[r2SCAN+rVV10] Ca3Cd2As2Se2 (R-3m), (10-17) surface: ionisation energy = 4.2 eV
[r2SCAN, for its lowest face] La3O3(O2)2 (P2_1/m): surface energy γ = 0.17 J m-2, surface ionization energy = 6.61 eV
[r2SCAN+rVV10] Ba10In12OSe9 (Cm): formation energy from the elements = -1.4 eV per atom
[r²SCAN] titania (P-1): density = 3.83 g/cm3, decomposition energy (negative if stable) = 84 meV/atom, cohesive energy of the solid = 6.70 eV per atom; vs experiment: TiO2 (phase not stated): cohesive energy 1913 kJ/mol (standard enthalpy of atomisation at 298 K); TiO2 (tetragonal): density 4.24 g/cm³ (X-ray)
[r2SCAN+rVV10] PbHg3In2Te8 (P-4): B_0 = 30 GPa
[r²SCAN] (010)-oriented EuBi11O11(SO3)6F surface (P1): surface energy γ = 0.4 J m-2
[r2SCAN+rVV10] Mg2RhCuSb2 (I-42d), (100) surface: E_vac − E_F = 4.0 eV
[r2SCAN+U+rVV10] Cu2PoO4 (I4_1/a): cell volume per atom = 11 Å^3/atom
[r2SCAN, without spin-orbit coupling, over all directions] ZnBe4S5 (Cmc2_1): electron effective mass = 0.53 m_0
[HSE06] MgZnGaS3Cl (Pc): magnetic moment per atom = 0.0 Bohr magnetons per atom
[r2SCAN+U, scaled to measurement] Ca3Zn3Te2O12 (Ia-3d): Mn²⁺ luminescence energy from r2SCAN+U = 2.25 eV
[r²SCAN] BaZnSi (P-6m2): shear modulus of elasticity = 35 GPa, Young's modulus (Y) = 84 GPa
[HSEsol] NaBaZrSbO6 (P4/nmm): calculated band gap = 5.5 eV
[r²SCAN] CaMn2As2 (P-3m1): calculated band gap = 0.4 eV
[HSE06] palladium(II) fluoride (Pa-3): calculated minimum vertical gap between the valence and conduction bands = 3.14 eV, calculated band gap in the presence of spin-orbit coupling = 2.99 eV, density = 6.24 g/cm3, decomposition energy (negative if stable) = 22 meV/atom; vs experiment: PdF2 (phase not stated): density 5.76 g/cm³
[r2SCAN+rVV10] PdS2O7 (Cmcm), (310) surface: surface energy γ = 0.2 J m-2
[r²SCAN] (131)-oriented Nb6O surface (C2/m): E_vac − E_F = 4.2 eV
[PBEsol] (100)-oriented B2 ruthenium monosilicide surface: E_vac − E_F = 4.6 eV
[r2SCAN+rVV10] nitrosyl fluoride (P2_12_12_1): formation energy from the elements = -0.5 eV per atom
[r²SCAN] (100)-oriented SrAl2Te4 surface (I422): ionisation energy = 5.8 eV
[r2SCAN+rVV10] Mg3WN4 (I-42m): cell volume per atom = 13 Å^3/atom
[r2SCAN+U] Ba4Cu3O6Se (Im-3m): B_0 = 97 GPa
[r²SCAN] LuHf2O5I (P21/c): high-frequency dielectric constant ε_∞ (r2SCAN) = 4.52
[r2SCAN+rVV10] Cs2PrTe2Br (P-3m1), (01-12) surface, against: GaAs (remark: 4f levels left out): ionization energy (IE) calculated with a semilocal XC functional = 4.40 eV, semilocal EA = 2.60 eV
[r2SCAN+rVV10] Ag3Al5S9 (C2): cell volume per atom = 21 Å^3/atom
[HSEsol] NaAcMg4Zn12N12 (P3): density = 6.21 g/cm3, decomposition energy (negative if stable) = 49 meV/atom
[r²SCAN] lanthanum tantalate (Cmc2_1) (remark: without LO-TO splitting): highest optical phonon frequency at Γ = 828 1/cm; vs experiment: LaTaO4 (P21/c): highest zone-centre phonon 832 cm⁻¹ (polycrystal, 97.5% dense, infrared reflectivity fit)
[r²SCAN] TaBC (Cmcm): shear modulus of elasticity = 225 GPa, Young's modulus (Y) = 545 GPa
[r2SCAN+D4] SiTeS (P-1): cell volume per atom = 30 Å^3/atom
[r2SCANh] tribarium tungstate (Fm-3m): calculated minimum vertical gap between the valence and conduction bands = 3.99 eV, calculated band gap in the presence of spin-orbit coupling = 3.93 eV, density = 6.67 g/cm3, decomposition energy (negative if stable) = 107 meV/atom
[r2SCAN+rVV10] Sr4PdCd3 (P4/mmm): shear modulus of elasticity = 16 GPa, Young's modulus (Y) = 41 GPa
[r²SCAN] half-Heusler TaIrGe, H in an interstitial position (H_{i}): change in total cell magnetisation on addition of one hydrogen atom = 0.00 μB